Simulation summary

| compound | symmetry | lab value | functional | remark | E$_{f}$ [eV atom⁻¹] |
|---|---|---|---|---|---|
| AgHgS (silver mercury sulfide) | Ima2, no. 46 | - | SCAN+rVV10 | - | -0.1 |
| Ta$_{4}$Mo$_{2}$C$_{3}$ (tantalum molybdenum carbide) | P3m1, no. 156 | - | r2SCAN | - | -0.5 |
| Ca$_{2}$TeSe$_{2}$ | I4/mmm, no. 139 | - | RPA@r2SCAN | - | -1.6 |
| Ca$_{2}$MnMoO$_{6}$ (calcium manganese molybdenum oxide) | I4/m, no. 87 | - | PBEsol | doubtful | -2.5 |
| C9H11NS3 | P1 | - | LDA | doubtful: it includes the strain energy of another functional's geometry | -0.1 |
| ZnHgMg$_{2}$SeTe$_{3}$ | P1, no. 1 | - | PBEsol | - | -0.6 |
| BiTe (bismuth telluride) | F-43m, no. 216 | BiTe (P-3m1): formation enthalpy = -34 kJ/mol (298 K, EMF of concentration cells) | r2SCAN+D3(BJ) | doubtful: it includes the strain energy of another functional's geometry | 0.3 |
| Ba-Sr-Ca compound BaSr$_{4}$Ca$_{4}$ | I4/mmm, no. 139 | - | WC | doubtful: it includes the strain energy of another functional's geometry | 0.0 |